According to PBEsol, LuFe6Ge3Si3 (P-6m2) (+2.4% uniaxial strain along [0001]) has an a of 4.914 Å, a lattice parameter c of 7.992 Å, a theoretical density of 8.069 g/cm3, a ⟨d_NN⟩ of 2.465 Å, a shortest Lu–X distance (X in the first shell) of 2.755 Å and a maximum first-shell bond length around lutetium of 3.147 Å.
According to PBE, wurtzite BeO (P6_3mc) (sheared by +2.25% between the [0001] and [11-20] axes) has a ΔE vs. the undeformed cell of 2.385 meV per atom and a shear component of the stress tensor of 3.588 GPa.
At the SevenNet-l3i5 (machine-learned potential) level, a nanosheet of ZrS2 (biaxial strain ε_∥ = -0.75%) (remark: without LO-TO splitting) shows a highest optical phonon frequency at Γ of 359 1/cm.
At the LDA level, Al2NP (P3m1) (sheared by +2.25% between the [0001] and [1-100] axes) shows a ΔE vs. the undeformed cell of 1.128 meV per atom and a shear component of the stress tensor of 1.087 GPa.
According to PBEsol, ReWO6 (Fm-3m) has a calculated energy gap of 0.0 eV.
At the MACE-MPA-0 (machine-learned potential) level, Al3Y2BN6 (P3m1) (remark: without LO-TO splitting) shows a highest optical phonon frequency at Γ of 1026 1/cm.
At the LDA level, ordered FeS0.25Te0.75 (I4mm) (P = 3 GPa) shows a density of states within about 0.2 eV of the Fermi energy of 0.928 states/eV per atom, a spin polarisation of the electronic states near the Fermi level of -17.89 % and a largest atomic spin magnetic moment of 1.697 μB.
At the PBE+U level, V3NiCaO10 (P-1) shows a largest atomic spin magnetic moment of 1.800 μB.
At the GLLB-SC level, ordered Si0.25Ge0.75C (P-43m) ((111)-plane biaxial strain: +1.5%) shows a calculated energy gap of 2.7 eV.
At the PBEsol level, Sn2V (Fddd) (+0.8% axial strain in the [010] direction) shows a maximum first-shell bond length around tin of 3.511 Å and a mean transverse strain ε_trans of -0.217 %.
According to PET-MAD-S 1.6 (machine-learned potential), B1 LaSe has a bulk modulus B of 77 GPa. In the lab, it shows a bulk modulus of 74 GPa.
At the LDA level, Pt2Si (I4/mmm) shows a density of states within about 0.2 eV of the Fermi energy of 0.243 states/eV per atom and a mean carrier speed at the Fermi energy of 10.73 10⁵ m/s.
At the PBE level, Hf3CN2 (P-3m1) shows a density of states within about 0.2 eV of the Fermi energy of 0.259 states/eV per atom.
At the r²SCAN level, layered CoLiO2 ((0001)-plane biaxial strain: +3%) shows an atomic volume of 8 Å^3/atom. In the lab, unstrained CoLiO2 (R-3m) shows a volume of 8.06 Å³/atom (diffraction).
At the rev-vdW-DF2 level, FeCuI4 (Cm) ((001)-plane biaxial strain: -3%) shows an a of 6.869 Å, a cell parameter along the b axis of 3.742 Å, a lattice parameter c of 13.50 Å, a theoretical density of 6.007 g/cm3, a ⟨d_NN⟩ of 2.713 Å and a shortest I–X distance (X in the first shell) of 2.667 Å.
At the PBEsol level, AlSc2YN4 (I4/mmm) (remark: doubtful: the gap is so narrow that the bands may be inverted) shows a harmonic mean of the directional hole effective masses of 0.375 mₑ.
At the revPBE level, rutile SnO2 (P42/mnm) (+0.75% uniaxial strain along [001]) shows a lowest zone-center optical phonon frequency (negative if imaginary) of 57.06 1/cm.
According to PW91, a nanosheet of ordered Cd0.5Zn0.5Cl2 has a valence band maximum below the vacuum level of 8.0 eV.
According to revTPSS, PtCo2Ni (P3m1) has a total magnetic moment per atom of 1.1 μ_B/atom.
At the r²SCAN level, SrSe (Fm-3m) (fixed CaSe cell) (remark: without LO-TO splitting) shows a highest optical phonon frequency at Γ of 185 1/cm. In the lab, unstrained SrSe (Fm-3m) shows a zone-centre TO phonon of 141 cm⁻¹.
According to LAK, VTi2HfO8 (P-4m2) ((001)-plane biaxial strain: +3.6%) has a largest atomic spin magnetic moment of 0.966 μB.
At the PBE level, Pt3CaSrO8 (R3m) (-2.4% [11-20] uniaxial strain, lateral dimensions fixed) shows a harmonic mean of the directional hole effective masses of 2.713 mₑ, a ΔE vs. the undeformed cell of 5.852 meV per atom and a uniaxial stress (+ tensile, − compressive) of -5.309 GPa.
According to PBEsol, GeSi2 (P3m1) has an atomic volume of 21 Å^3/atom.
According to LDA, a sheet of TlBr (+0.8% biaxial strain in its plane) has an EA of 2.7 eV.
At the PBE level, NaW7 (P-4m2) shows an atomic volume of 17 Å^3/atom.
According to HSE06@PBE, ordered PbS0.5Se0.5 (P4/mmm) (+1% axial strain in the [001] direction) has a calculated energy gap of 0.5 eV. Measurements on unstrained PbS0.5Se0.5 (alloy, Fm-3m) find a band gap of 0.33 eV (300 K).
According to PBEsol, SiGe3 (P-4m2) (-2% biaxial strain in the (001) plane) has a ΔE vs. the undeformed cell of 7.990 meV per atom and an avg. in-plane stress (+ = tension) of -2.994 GPa.
According to PBE0@PBE, Zn2HfSiO6 (R3) has a calculated energy gap of 6.2 eV.
At the PET-MAD-S 1.6 (machine-learned potential) level, AlIn5N6 (P31m) shows an atomic volume of 15 Å^3/atom.
According to PBEsol, Zr4MgO8 (R-3m) has a density of states within about 0.4 eV of the Fermi energy of 0.274 states/eV per atom.
According to PBE, ZnTl2SiS4 (C2/m) has a calculated energy gap of 0.8 eV.
According to PBE, a nanosheet of ordered W0.5Mo0.5SSe (biaxial strain ε_∥ = +0.8%) has a ΔE vs. the undeformed cell of 1.829 meV per atom and a mean in-plane 2D stress (positive = tensile) of 1.178 N/m.